First-principles data

- Rh2O3(II)-type In2O3, +1.5% biaxial strain parallel to (010): GGA-PBEsol V/N 12.5 Å³ per atom [expt.: unstrained In2O3 (R-3c): volume = 12.61 Å³/atom (diffraction)]
- tetragonal Rb2CdF2I2 [I4/mmm]: r²SCAN cell parameter a 4.815 Å, c-axis length 17.39 Å, density 4.738 g cm⁻³, mean NN distance 2.707 Å, shortest center-to-vertex distance in the Rb coordination polyhedron 3.011 Å, maximum distance from Rb to its first-shell neighbors 3.011 Å
- Pt2IBr3 [P1]: MVS computed VBM–CBM gap 1.88 eV
- tetragonal ScHfGa6 [P4/mmm]: PET-OMat-S (machine-learned potential) lowest zone-center optical phonon frequency (negative if imaginary) 75.69 cm⁻¹
- trigonal Sn2SSeTe2 [P3m1]: rVV10 DOS within ~0.2 eV of EF 0.426 states/eV per atom
- trigonal Ba2SeH2 [P-3m1], external pressure of 2 GPa: r²SCAN+D4 (remark: without LO-TO splitting) highest optical phonon frequency at Γ 802 cm⁻¹
- tetragonal K2SrSnTe4 [I-42m], ε_[100] = -1.5%, uniaxial: r²SCAN (remark: doubtful) ε(0) 10.4
- cubic NiCo3 [Pm-3m]: EAM (force field) (remark: without LO-TO splitting) highest optical phonon frequency at Γ 317 cm⁻¹